## MnCr2Ge (P4/nmm, #129)
r2SCAN results
volume: 15.5 Å³/atom

## Si2Sb3 (P-3m1, #164)
r²SCAN+rVV10 results
volume: 27.0 Å³/atom

## VB2O4 (P2_1/c, #14)
r²SCAN+U results
volume: 8.9 Å³/atom

## Os2FeTi (Fm-3m, #225)
r2SCAN results
volume: 14.0 Å³/atom

## Hf3O (R-3c)
PBEsol results
volume: 16.8 Å³/atom

## Ni4Co2B (Pbcm, #57)
r2SCAN results
volume: 9.9 Å³/atom

## CuAl2-type NiZr2
r2SCAN results
volume: 18.3 Å³/atom
experiment: volume = 18.47 Å³/atom (diffraction)

## Mg4Si (I4/mmm, #139)
r2SCAN results
volume: 22.6 Å³/atom

## SnIrNiMnV4 (R3m, #160)
r2SCAN results
volume: 14.0 Å³/atom

## BiAl5P4 (Cmc2_1, #36)
r²SCAN+rVV10 results
volume: 22.2 Å³/atom

## MnGe (P213)
PBEsol results
volume: 12.8 Å³/atom

## MoGd2O5 (Cm, #8)
r2SCAN results
volume: 13.6 Å³/atom

## Ca3Fe3As5P (P-1)
r2SCAN results
volume: 19.8 Å³/atom

## VCu3O6 (P-1, #2)
r2SCAN results
volume: 11.2 Å³/atom

## ScHf3C3N9 (P2_1, #4)
r²SCAN+rVV10 results
volume: 13.1 Å³/atom

## LaRh2Al5 (Immm)
r2SCAN results
volume: 18.3 Å³/atom

## Ga4FeNaO8 (Cm, #8)
r²SCAN+U results
volume: 10.6 Å³/atom

## GaInFe3O6 (P1, #1)
r²SCAN+U results
volume: 12.1 Å³/atom

## Cr3NaO8 (C2/m, #12)
r²SCAN+U results
volume: 13.1 Å³/atom

## ZnSr2SeO6 (I4/m, #87)
r2SCAN results
volume: 11.6 Å³/atom

## CuFeC2O6 (P-1, #2)
r²SCAN+U+rVV10 results
volume: 9.4 Å³/atom

## Ta4Zn3 (Pnma), no spin
r2SCAN results
volume: 15.9 Å³/atom

## NbO(PO4) (P-1)
r2SCAN results
volume: 13.1 Å³/atom
experiment: NbO(PO4) (P4/n): volume = 11.97 Å³/atom (298 K, diffraction)

## Sr3Au2O4 (P4/nmm)
r2SCAN results
volume: 19.7 Å³/atom